Simulation summary

When akermanite Ca2MgSi2O7 is calculated with revPBE, the theoretical band gap E_g is 4.5 eV. Measurements on Ca2MgSi2O7 (P-421m) find an optical gap of 7.0 eV (roughly, between 10 K and room temperature, from the excitation spectra of Eu²⁺).
We ran PBEsol on ZnSeO3 [Pbca] and found that its average volume per atom is 13 Å³ per atom. In the lab, it shows a volume of 13.40 Å³/atom (diffraction).
We ran HSE06 on rock-salt SrO [Fm-3m] and found that its lattice parameter a is 5.154 Å. As measured, SrO (Fm-3m) has a = 5.16 Å (cubic).
We ran PBE on ZnCo2O4 [Fd-3m] (remark: the highest polar mode's) and found that its TO(Γ) frequency is 611 cm⁻¹.
When zinc-blende BeSe is calculated with HSE06, the heat of formation is -0.9 eV per atom.
When 2H-WSe2 [P63/mmc] is calculated with PBEsol, the heat of formation is -0.6 eV per atom. As measured, it has a formation enthalpy of -185.5 kJ/mol (powder, 298.15 K, fluorine combustion calorimetry).
When GdAl2 [Fd-3m] is calculated with optB86b-vdW, the heat of formation is -0.6 eV per atom.
We ran r2SCAN0 on chalcopyrite ZnSiP2 and found that its incompressibility is 98 GPa. Experimentally, it has a bulk modulus of 97.5 GPa (powder).
We ran HSE06+D3 on LaPdBi [F-43m] and found that its theoretical minimum direct band gap is 1.32 eV.
We ran BEEF-vdW on antifluorite K2S and found that its average volume per atom is 35 Å³ per atom. Experiment gives it a volume of 33.65 Å³/atom (diffraction).
When Magnéli phase V5O9 is calculated with PBE0, the theoretical minimum direct band gap is 2.35 eV. Measurements on it find a band gap of 0.2 eV.
When CrCl2 [Pnnm] is calculated with revPBE+D3 (remark: D3 may have made this false), the heat of formation is -1.1 eV per atom. When it is measured, the formation enthalpy is -94.56 kcal/mol, or -1.367 eV/atom (298 K).
We ran HSE06+D3 on SrFe12O19 [P63/mmc] (remark: D3 may have made this false) and found that its lattice parameter a is 5.852 Å and its cell length c is 22.870 Å. When it is measured, a = 5.864, c = 23.03 Å (magnetoplumbite (M-type), 298 K).
We ran HSE06 on thiospinel CuV2S4 and found that its heat of formation is -1.0 eV per atom.
When SrIn2As2 [P63/mmc] is calculated with revTPSS, the average volume per atom is 28 Å³ per atom.
We ran BEEF-vdW on tetragonal MgF2 and found that its theoretical minimum direct band gap is 7.10 eV. In experiments on it, the band gap is 12.4 eV (reflectance).
We ran r2SCANh on D019 Mn3Ge and found that its heat of formation is -0.1 eV per atom.
We ran r2SCAN+rVV10 on Na7Co2O6 [C2/c] and found that its heat of formation is -1.5 eV per atom.
We ran optB88-vdW on chalcopyrite ZnSnAs2 [I-42d] and found that its heat of formation is -0.2 eV per atom. Experiment gives it a formation enthalpy of -0.152 eV/atom.
When EuBiW2O9 [Pnma] is calculated with r2SCANh, the magnetization M is 0.5 μB/atom.
We ran LDA on fluorite-type LuH2 [Fm-3m] and found that its heat of formation is -0.9 eV per atom. In experiments on it, the formation enthalpy is -49.5 kcal/mol (from dissociation pressures).
We ran SCAN on YAuGe [P63mc] and found that its longitudinal elastic wave velocity is 4.22 km s⁻¹, its transverse sound velocity is 2.28 km s⁻¹ and its Debye temperature θ_D is 274 K. When it is measured, the Debye temperature is 289 K (calorimetric, T^3 term of the low-temperature specific heat).
We ran vdW-DF3-opt2 on Ba(IO3)2·H2O [C2/c] and found that its lattice parameter a is 13.123 Å, its cell parameter along the b axis is 7.897 Å, its cell length c is 9.026 Å and its unit cell parameter beta is 131.55 degrees. Experiment gives it b = 7.981 Å (single crystal, 295 K, single-crystal X-ray diffraction, on the paper's own axes).
We ran rVV10 on AlB2-type TaB2 [P6/mmm] and found that its heat of formation is -0.6 eV per atom. In experiments on it, the formation enthalpy is -209.3 kJ/mol (hexagonal).
When EuCd2P2 [P-3m1] is calculated with RPBE, the spin magnetic moment of Eu is 6.80 μ_B.
We ran PBE on beta-CdTeO3 and found that its heat of formation is -1.1 eV per atom. Experimentally, CdTeO3 (phase not stated) has a formation enthalpy of -645.6 kJ/mol (crystalline).
We ran HSEsol on Ru2VGe [Fm-3m] and found that its lattice parameter a is 5.925 Å.
We ran PBE+D3 on orthorhombic Ca2Ge and found that its lattice parameter a is 7.459 Å, its cell parameter along the b axis is 4.805 Å and its cell length c is 8.958 Å. As measured, Ca2Ge (Pnma) has a = 7.734, b = 4.834, c = 9.069 Å (diffraction, on the paper's own axes).
When RbInS2 [C2/c] is calculated with r2SCAN0, the heat of formation is -1.2 eV per atom.
We ran vdW-DF2 on KIn(TeO3)2 [Pnma] and found that its theoretical minimum direct band gap is 2.77 eV.
When gamma′-Fe4N [Pm-3m] is calculated with LDA, the heat of formation is -0.1 eV per atom. Experimentally, it has a formation enthalpy of -2.55 kcal/mol (298 K).
We ran rVV10 on δ-MoN [P63mc] and found that its lattice parameter a is 5.806 Å and its cell length c is 5.714 Å. As measured, it has a = 5.725, c = 5.608 Å (hexagonal, superstructure cell with doubled axes).